Computed values

PBE gives CdZnS2 (space group P3m1) (+1% uniaxial strain along [11-20]) a volume of 23.1 Å³/atom.
PET-MAD-S 1.6 (machine-learned potential) gives CoNi2Si6 (space group P-3m1) (-1.5% (0001) biaxial strain) a volume of 12.4 Å³/atom.
B3LYP predicts that 1T-SnSe2 has a calculated smallest direct gap of 1.878 eV. Experimentally, it has a smallest direct gap of 1.62 eV (CdI2 type (C6), direct transition, optical absorption).
SevenNet-0 (machine-learned potential) predicts that Hf2NbCN2 (space group P-3m1) has an elastic tensor component C44 of 122.0 GPa, an isotropic Poisson ratio (VRH) of 0.357, a longitudinal wave speed c_L in a polycrystal of 6.123 km/s, a transverse wave speed c_T in a polycrystalline solid of 2.889 km/s and an elastic Debye temperature θ_D of 425.4 K.
PBEsol gives a 2D form of ordered TiS0.5Se1.5 (remark: doubtful) a VBM depth below vacuum of 6.05 eV.
PBEsol predicts that HfTi2Ni2Si3 (space group Pm) (+1% (001) biaxial strain) has a maximum first-shell bond length around silicon of 2.863 Å and a strain perpendicular to the (001) plane of -1.686 %.
MACE-MPA-0+D3(BJ) (machine-learned potential) predicts that LiAgCl2 (space group P4/mmm) has an elastic tensor component C44 of 10.78 GPa, an isotropic Poisson ratio (VRH) of 0.359, a longitudinal wave speed c_L in a polycrystal of 3.786 km/s, a transverse wave speed c_T in a polycrystalline solid of 1.777 km/s and an elastic Debye temperature θ_D of 221.2 K.
r²SCAN predicts that RuGa2 (space group Fddd) has an elastic Debye temperature θ_D of 446.2 K. In experiments on it, the Debye temperature is 450 K (orthorhombic TiSi2 type, ceramic, from elastic constants, ultrasonic pulse echo).
PBE gives InGa2As3 (space group I-4m2) a volume of 25.7 Å³/atom.
PBEsol predicts that MgInAlO4 (space group R3m) (at 4.5 GPa) has a cell parameter a of 3.258 Å, a cell length c of 24.95 Å, a density of 4.998 g cm⁻³, a mean nearest-neighbour distance of 1.927 Å, a minimum distance from Mg to its nearest neighbors of 1.943 Å and a maximum first-shell bond length around magnesium of 1.964 Å.
PBE gives hexagonal ZnSe (wurtzite input cell) a volume of 23.5 Å³/atom. When ZnSe (P63mc) is measured, the volume is 22.39 Å³/atom (diffraction).
HSE06 gives ordered Cd0.5Zn0.5Se0.5Te0.5 (space group P3m1) (+1% (0001) biaxial strain) a calculated smallest direct gap of 0.508 eV.
PBEsol gives GaAl2P2As (space group P3m1) an electron band mass of 0.33 mₑ.
PBE+D3(BJ) gives gray selenium (Se) a cell parameter a of 4.059 Å, a cell length c of 5.136 Å, a density of 5.368 g cm⁻³, a mean nearest-neighbour distance of 2.445 Å, a minimum distance from Se to its nearest neighbors of 2.445 Å and a maximum first-shell bond length around selenium of 2.445 Å. When it is measured, a = 4.364, c = 4.959 Å (trigonal (A8)) and the density is 4.819 g/cm³.
r²SCAN predicts that Ti6BSi2 (space group P-62m) (+1.6% (0001) biaxial strain) has a density of electronic states g(E) within roughly 0.2 eV on either side of the Fermi level of 0.561 states/eV per atom, a strain energy of 7.119 meV atom⁻¹ and an avg. in-plane stress (+ = tension) of 4.786 GPa.
EAM (force field) predicts that ordered W0.875Mo0.125 (space group P-4m2) (uniaxial strain ε = -1.5% along [110]) has a strain energy of 3.769 meV atom⁻¹ and a σ_uniaxial (tensile > 0) of -4.825 GPa.
rev-vdW-DF2 predicts that ordered Sn0.5Ge0.5O (space group Cmc2_1) (at 1 GPa) has a cell parameter a of 4.663 Å, a lattice constant b of 4.873 Å, a cell length c of 11.23 Å, a density of 5.814 g cm⁻³ and a mean nearest-neighbour distance of 1.986 Å.
vdW-DF-cx gives Li4PCl (space group R-3m) (-4.5% biaxial strain in the (0001) plane) a volume of 17.3 Å³/atom.
r2SCAN+D3(BJ) gives Ag2S (space group Pn-3m) a directional harmonic mean hole mass ⟨1/m_h*⟩⁻¹ of 0.626 mₑ. In the lab, Ag2S (β) shows a hole mass of 0.23 m_e.
r²SCAN gives Na6GeO (space group P-6m2) a density of electronic states g(E) within roughly 0.2 eV on either side of the Fermi level of 0.302 states/eV per atom.
PBE predicts that HfSiC2 (space group R3m) (uniaxially strained by +1.5% along [1-100], zero transverse strain) has a calculated smallest direct gap of 1.279 eV.
r²SCAN gives ordered SrHf0.5Ti0.5O3 (space group I4/m) a formation enthalpy of -3.54 eV/atom.
PBEsol gives WTiO4 (space group P-421m) (+1.5% biaxial strain in the (001) plane) a cell parameter a of 4.834 Å, a cell length c of 5.643 Å, a density of 7.447 g cm⁻³, a mean nearest-neighbour distance of 1.973 Å, a minimum distance from O to its nearest neighbors of 1.969 Å and a maximum first-shell bond length around oxygen of 2.090 Å.
vdW-DF2 predicts that Ba2BiTaO6 (space group Pmm2) (+1.5% (100) biaxial strain) has a calculated bandgap of 1.97 eV. In the lab, Ba2BiTaO6 (R-3) shows a band gap of 3.2 eV (film, 40 nm, optical absorption).
optB88-vdW gives Mg2CdCo3O6 (space group P3m1) a magnetic moment of 0.75 μB/atom.
rev-vdW-DF2 gives Sn3PtSe8 (space group C2/m) ((001) plane strained biaxially by +1%, remaining dimensions unchanged) an electron band mass of 0.37 mₑ.
HSE06@PBE gives ordered In0.5Ga0.5N (space group P3m1) (-1% (10-10) biaxial strain) a calculated bandgap of 1.39 eV. Experiment gives In0.5Ga0.5N (alloy, wurtzite, P63mc) a band gap of 1.75 eV (film, 295 K, optical absorption).
revTPSS gives MnFe2 (space group P-3m1) (+1.5% biaxial strain in the (10-10) plane, other dimensions held) a magnetic moment of 1.81 μB/atom.
PET-OMat-S (machine-learned potential) gives Sr2CoWS6 (space group Fm-3m) a formation enthalpy of -0.86 eV/atom.
r²SCAN predicts that ordered Mg0.75Hg0.25Se0.5Te0.5 (space group Pmmm) has a density of 5.845 g cm⁻³, a mean nearest-neighbour distance of 2.840 Å, a cell parameter a of 4.129 Å, a lattice constant b of 5.697 Å, a cell length c of 8.293 Å and an average distance from the Hg site to its 6 nearest neighbors of 2.970 Å.
PBE gives NiCuAl2 (space group P4/mmm) (-1.5% biaxial strain in the (110) plane) a strain perpendicular to the (110) plane of 1.044 %.
GFN1-xTB (tight binding) predicts that IrCo3Si4 (space group R3) (uniaxial strain ε = +1% along [0001]) (remark: without LO-TO splitting) has a highest-frequency Γ mode without LO–TO splitting of 385 cm-1.